DFT results

PdNi in #166 by GGA-PBE -> formation energy 0.06 eV/atom
CoAu3 in Pm-3m by PET-OMat-S (machine-learned potential) (remark: not the ground state) -> volume 16.5 Å³/atom
ordered GaTe0.5Se0.5 in #57 by GGA-PBEsol (remark: doubtful: it includes the strain energy of another functional's geometry) -> formation energy -0.32 eV/atom
MgZrBi2 in #166, uniaxially strained by -1% along [0001] by GGA-PBEsol -> mean transverse strain 0.385 %
ordered In0.5Ga0.5S in #160 by PBEsol+D3 (remark: without LO-TO splitting) -> highest zone-center phonon frequency 336 cm-1
La4TeS3O4 in Cm, +1% biaxial strain in the (100) plane by HSE -> calculated smallest direct gap 2.740 eV
ordered CdS0.5Se0.5 in #115, +1.2% [100]/[001] shear strain by PBE0@PBE -> calculated band gap 2.36 eV
corundum-type Cr2O3, uniaxially strained by +1.5% along [11-20] by GGA-PBEsol -> lattice constant a 4.849 Å, lattice constant c 13.64 Å, density 5.404 g/cm³, mean distance to the nearest neighbour 1.940 Å, shortest distance from O to its first shell of neighbours 1.940 Å, longest distance from O to its first shell of neighbours 2.001 Å; vs expt.: unstrained Cr2O3 (R-3c): a = 4.958, c = 13.59 Å (298 K, diffraction); unstrained Cr2O3 (corundum, R-3c): density 5.21 g/cm³
FeCoPt in #44 by GGA-PBE -> net magnetic moment 1.58 μB/atom
ZnO in #166, cell parameters taken from NiO by GGA-PBEsol -> highest zone-centre vibration of the computed cell 583.5 cm⁻¹
GeSi6C7 in R3m by GGA-PBE (remark: doubtful: it includes the strain energy of another functional's geometry) -> formation energy -0.14 eV/atom
FeCo in #221, cell parameters taken from FePd by SCAN -> calculated band gap 0.00 eV; vs expt.: unstrained FeCo (phase not stated): band gap 0 eV (metallic, no gap)
YNbO4 in P4/nbm by HSE06@PBE -> calculated band gap 5.64 eV; vs expt.: YNbO4 (monoclinic fergusonite, C2/c): band gap 4.56 eV (powder, 300 K, diffuse reflectance)
MgCd in P3m1, +4.5% biaxial strain in the (0001) plane, other dimensions held by GGA-PBE -> mean distance to the nearest neighbour 3.123 Å, shortest distance from Mg to its first shell of neighbours 3.118 Å, longest distance from Mg to its first shell of neighbours 3.370 Å
PbCo3Mn4O12 in #148 by r²SCAN -> largest spin moment on one atom 3.810 μB
WMo2 in P-3m1 by GGA-PBE -> volume 15.9 Å³/atom